Calculated properties

Calculations on Al1 N2 Sc1 (Cm) with WC yield a calculated smallest direct gap of 3.276 eV. Calculations on spinel LiZnNbO₄ with vdW-DF-cx yield a mean electron mass of 0.92 m_e. With HSE, we obtain for Al2 Ga3 N5 (R3m) (+1.5% biaxial strain parallel to (0001), zero out-of-plane strain) a calculated smallest direct gap of 3.462 eV. Measurements on Al0.4Ga0.6N (alloy, wurtzite, P63mc) find a band gap of 4.22 eV (film, 295 K, optical transmission). Calculations on Mg3Zn2O5 (Immm) with PBE+D3(BJ) yield a mean electron mass of 0.29 m_e.